First-principles data

1. MgTaSb (P4/nmm): PBEsol volume 20.8 Å³ per atom
2. Mg2La2Ag2Si3Ge (C2): HSE06 volume 20.6 Å³ per atom
3. Mg4Al (Immm): HSE06 volume 21.4 Å³ per atom
4. Pb2HfTiO6 (Imm2): MS0 volume 14.2 Å³ per atom
5. FeIr7 (Fm-3m), at 20 gigapascals: PBEsol (remark: not the ground state) volume 13.0 Å³ per atom
6. In3SbSe2 (Immm), at 0.5 GPa: r2SCAN volume 25.9 Å³ per atom
7. NaAlTe2 (P-3m1): r2SCAN volume 27.0 Å³ per atom
8. MgBeSbH (P3m1): PBEsol volume 15.2 Å³ per atom
9. Li12BiSb3 (Pm-3m): PBEsol volume 17.4 Å³ per atom
10. Li2NbBiO6 (R-3): r2SCANh volume 11.0 Å³ per atom
11. MoWO6 (P4/n): HSE06 volume 13.8 Å³ per atom
12. tetragonal zircon bismuth vanadate (I4_1/amd), (001) biaxial strain, ε = +1.5%: PBEsol volume 14.5 Å³ per atom [experiment: unstrained BiVO4 (I41/amd): volume 14.63 Å³/atom (diffraction)]
13. ScInF4 (C2/c): r2SCAN volume 16.1 Å³ per atom
14. MgTiAgIn (P4mm): LAK volume 19.9 Å³ per atom
15. MgCd5Te6 (C222): MACE-MPA-0 (machine-learned potential) volume 36.5 Å³ per atom
16. scheelite-type calcium molybdate (I4_1/a): r2SCAN volume 13.0 Å³ per atom [experiment: volume 12.99 Å³/atom (298 K, diffraction)]
17. SiGe (R-3m), +0.75% biaxial strain in the (0001) plane: r2SCAN volume 21.6 Å³ per atom
18. La6MoO12 (R-3): HSE06 volume 15.9 Å³ per atom
19. Ir2ZnGe (P4/mmm): r2SCAN-L volume 14.2 Å³ per atom
20. SrLaPd2Sb2 (P-3m1): AM05 volume 25.7 Å³ per atom
21. TlCdRhCl6 (P312): HSE06 volume 29.3 Å³ per atom
22. Sr2Zn3CdGe2Si2 (C2): PET-OMAD-S (machine-learned potential) volume 19.9 Å³ per atom
23. SrAu2GaSn (I-4m2): r2SCAN volume 23.5 Å³ per atom
24. InGa2Sb3 (I-4m2): SG4 volume 30.4 Å³ per atom